DFT results

We ran PBE+D3(BJ) on ordered FeS0.25Te0.75 (No. 107) (at 6 GPa) and found that its lattice parameter a is 4.943 Å, its c is 11.57 Å, its ρ_calc is 7.496 g cm⁻³, its mean nearest-neighbour (NN) spacing is 2.348 Å, its d_min(Te–first shell) is 2.522 Å and its maximum first-shell Te–neighbour separation r_max is 2.535 Å.

When GaAlBN3 (No. 8) (at 4 GPa) is calculated with r2SCAN+D3(BJ), the lattice parameter a is 10.41 Å, the unit-cell parameter b is 2.798 Å, the c is 8.620 Å, the ρ_calc is 4.562 g cm⁻³, the mean nearest-neighbour (NN) spacing is 1.698 Å and the d_min(N–first shell) is 1.479 Å.

When TaNbW2O8 (Cmmm) is calculated with LDA, the lattice parameter a is 6.914 Å, the unit-cell parameter b is 6.962 Å, the c is 5.586 Å, the ρ_calc is 9.505 g cm⁻³ and the mean nearest-neighbour (NN) spacing is 1.986 Å.

We ran PBE on MnFe6Pt (Cmmm) and found that its lattice parameter a is 5.825 Å, its unit-cell parameter b is 11.60 Å, its c is 2.894 Å, its ρ_calc is 9.942 g cm⁻³, its mean nearest-neighbour (NN) spacing is 2.477 Å and its d_min(Mn–first shell) is 2.504 Å.

When AgCuSn (No. 139) (ε_[110] = +2.4%, uniaxial) is calculated with PBE, the lattice parameter a is 4.262 Å, the c is 12.70 Å, the ρ_calc is 8.357 g cm⁻³, the mean nearest-neighbour (NN) spacing is 2.744 Å, the d_min(Sn–first shell) is 2.802 Å and the maximum first-shell Sn–neighbour separation r_max is 3.064 Å.

When rock-salt InN is calculated with PBEsol, the lattice parameter a is 4.650 Å, the ρ_calc is 8.509 g cm⁻³, the mean nearest-neighbour (NN) spacing is 2.325 Å, the d_min(In–first shell) is 2.325 Å and the maximum first-shell In–neighbour separation r_max is 2.325 Å. As measured, InN (wurtzite, P63mc) has a density of 6810 kg/m³, or 6.81 g/cm³ (300 K).

We ran PBEsol on NiSi (No. 59) (ε_[010] = +1%, uniaxial) and found that its lattice parameter a is 2.938 Å, its unit-cell parameter b is 3.296 Å, its c is 4.675 Å, its ρ_calc is 6.367 g cm⁻³, its mean nearest-neighbour (NN) spacing is 2.332 Å and its d_min(Si–first shell) is 2.332 Å. Experiment gives NiSi (Pmmn) a = 3.027 Å (powder XRD, on the paper's own axes). Experiment gives unstrained NiSi (orthorhombic, Pnma) a density of 5.97 g/cm³ (calculated from X-ray lattice constants).

When CrMoN2 (P63/mmc) is calculated with PBEsol, the lattice parameter a is 2.739 Å, the c is 10.86 Å, the ρ_calc is 8.282 g cm⁻³, the mean nearest-neighbour (NN) spacing is 2.049 Å, the d_min(N–first shell) is 2.012 Å and the maximum first-shell N–neighbour separation r_max is 2.160 Å.

When Ag2CuSn (Pmm2) (+2% uniaxial strain along [010]) is calculated with PBEsol, the lattice parameter a is 4.593 Å, the unit-cell parameter b is 5.972 Å, the c is 4.926 Å, the ρ_calc is 9.783 g cm⁻³, the mean nearest-neighbour (NN) spacing is 2.815 Å and the d_min(Cu–first shell) is 2.814 Å.

We ran PBE on ordered Hf0.25Zr0.75S2 (No. 111) (at 3 GPa) and found that its lattice parameter a is 6.216 Å, its c is 6.221 Å, its ρ_calc is 4.896 g cm⁻³, its mean nearest-neighbour (NN) spacing is 2.528 Å, its d_min(S–first shell) is 2.447 Å and its maximum first-shell S–neighbour separation r_max is 2.591 Å.

We ran r2SCAN on TiTa2NbO8 (Immm) (+1% uniaxial strain along [100]) and found that its lattice parameter a is 5.974 Å, its unit-cell parameter b is 6.779 Å, its c is 6.843 Å, its ρ_calc is 7.558 g cm⁻³, its mean nearest-neighbour (NN) spacing is 2.012 Å and its d_min(Nb–first shell) is 2.030 Å.

When Li2TaNbO6 (C2) (+1% uniaxial strain along [001]) is calculated with PBEsol, the lattice parameter a is 5.042 Å, the unit-cell parameter b is 9.592 Å, the c is 5.094 Å, the ρ_calc is 5.296 g cm⁻³, the mean nearest-neighbour (NN) spacing is 1.978 Å and the d_min(O–first shell) is 1.951 Å.

When tetragonal perovskite PbTiO3 (under biaxial strain of +2% in the (001) plane) is calculated with PBE, the lattice parameter a is 3.919 Å, the c is 4.531 Å, the ρ_calc is 7.233 g cm⁻³, the mean nearest-neighbour (NN) spacing is 2.003 Å, the d_min(Ti–first shell) is 1.745 Å and the maximum first-shell Ti–neighbour separation r_max is 1.745 Å. In the lab, unstrained PbTiO3 (P4mm) shows a density of 7.9 g/cm³ (single crystal). In the lab, unstrained PbTiO3 (tetragonal, P4mm) shows a = 3.904, c = 4.151 Å.

We ran PBEsol on MgNiZn (No. 74) (ε_[100] = -2.25%, uniaxial) and found that its lattice parameter a is 4.802 Å, its unit-cell parameter b is 5.077 Å, its c is 6.837 Å, its ρ_calc is 5.913 g cm⁻³, its mean nearest-neighbour (NN) spacing is 2.554 Å and its d_min(Zn–first shell) is 2.401 Å.

When Na2Cu2TeO6 (C2/m) (+1% uniaxial strain along [001]) is calculated with PBEsol, the lattice parameter a is 5.806 Å, the unit-cell parameter b is 8.643 Å, the c is 6.045 Å, the ρ_calc is 4.792 g cm⁻³, the mean nearest-neighbour (NN) spacing is 2.011 Å and the d_min(Cu–first shell) is 1.957 Å. Measurements on Na2Cu2TeO6 (C2/m) find a = 5.706, b = 8.675, c = 5.938 Å (single crystal, single-crystal X-ray diffraction, on the paper's own axes).

We ran LDA on IrPdGeSi (No. 6) (under biaxial strain of -2.4% in the (100) plane) and found that its lattice parameter a is 5.593 Å, its unit-cell parameter b is 3.440 Å, its c is 5.937 Å, its ρ_calc is 11.61 g cm⁻³, its mean nearest-neighbour (NN) spacing is 2.413 Å and its d_min(Pd–first shell) is 2.409 Å.